Calculated properties

1. Ba₂Sb₂O₅ (space group P2₁/c), -1% isotropic strain within the (001) plane: PBEsol+D3(BJ) (remark: doubtful) hole mass (harmonic mean over directions) 1.171 m_e
2. hafnium nitride Hf₂N (space group P4₂/mnm): PBE volume 15.5 Å³ per atom
3. potassium silver chloride KAg₂Cl₃ (space group Immm): PBEsol volume 23.0 Å³ per atom
4. lead zirconium tin oxide Pb₂ZrSnO₆ (space group Imm2): r2SCAN lattice constant a 5.834 Å, lattice constant b 8.248 Å, lattice constant c 5.940 Å, density 8.370 g/cm³, mean distance to the nearest neighbour 2.107 Å
5. lanthanum nickel aluminum oxide La₂NiAlO₆ (space group P4/mmm): PBEsol density 7.060 g/cm³, mean distance to the nearest neighbour 2.037 Å, lattice constant a 3.793 Å, lattice constant c 7.512 Å, mean distance from the Ni site to its 6 nearest neighbours 1.888 Å
6. lead zinc germanide PbZn₂Ge₂ (space group I4/mmm): SevenNet-0 (machine-learned potential) energy of formation 0.09 eV per atom
7. strontium magnesium germanide SrMgGe (space group F-43m): LDA (remark: doubtful) hole mass (harmonic mean over directions) 0.510 m_e
8. Pb₆S₅Se (space group P-3m1), +2.4% isotropic strain within the (0001) plane: PET-OMat-S (machine-learned potential) volume 28.1 Å³ per atom
9. Hf5C5O2 (space group C2/m): PBEsol mean distance from the C site to its first shell of neighbours 2.157 Å
10. RhCuAl₂ intermetallic (space group P4/mmm): PBEsol bulk modulus 166 GPa
11. GeSi₂N₄ (space group P2₁/m), (001)-plane biaxial strain: +3%, cell clamped out of plane: PBEsol mean distance to the nearest neighbour 1.775 Å, shortest distance from Ge to its first shell of neighbours 1.849 Å, longest distance from Ge to its first shell of neighbours 1.887 Å
12. potassium bismuth oxide KBiO₂ (space group R-3m): r2SCAN elastic Debye temperature 315.8 K
13. niobium phosphide NbP (space group P6₃/mmc), initialized in the NiAs-type phase: PBEsol volume 15.5 Å³ per atom
14. lanthanum yttrium aluminum oxide LaYAl₂O₆ (space group R32), -3% uniaxial strain parallel to [0001]: PBE volume 10.6 Å³ per atom
15. ordered Cd₀.₂Zn₀.₈Te (space group I-4m2): PBE theoretical smallest direct gap 1.260 eV
16. cubic MoBaO₃, at 20 GPa: r2SCAN (remark: without LO-TO splitting) top optical phonon 669 cm⁻¹
17. TiGeO₄ (space group P2₁/c), cell parameters taken from SnGeO₄: PBE lowest optical phonon at the zone centre (negative if imaginary) -160.1 cm⁻¹, mean electronic relative permittivity 6.750, long-wavelength refractive index (mean over directions) 2.598
18. yttrium gallium aluminum oxide YGaAl₂O₆ (space group R32), R3 atomic arrangement with 25% mixed pairs: MACE-MPA-0 (machine-learned potential) energy relative to the R3 order with 100% unlike pairs 62.30 meV/atom
19. lithium iodide Li₂I₃ (space group R-3c): PBEsol energy of formation -1.04 eV per atom
20. Ni₂CuSn intermetallic (space group Amm2), at 4.5 GPa: CHGNet 0.3.0 (machine-learned potential) volume 12.9 Å³ per atom [experimental value: Ni2CuSn (Fm-3m) at ambient pressure: volume = 13.05 Å³/atom (diffraction)]
21. Er2Ni3Si5 (space group Ibam): PBE volume 14.8 Å³ per atom
22. platinum zinc antimonide Pt₃Zn₃Sb₂ (space group Pmm2): WC (remark: doubtful: it includes the strain energy of another functional's geometry) energy of formation -0.19 eV per atom
23. AsSbSeTe₂, freestanding sheet, cell parameters taken from ScSbSeTe₂: r2SCAN (remark: doubtful) ionization potential 5.81 eV
24. HfMg₂ intermetallic (space group Fd-3m): PBEsol lowest optical phonon at the zone centre (negative if imaginary) 60.44 cm⁻¹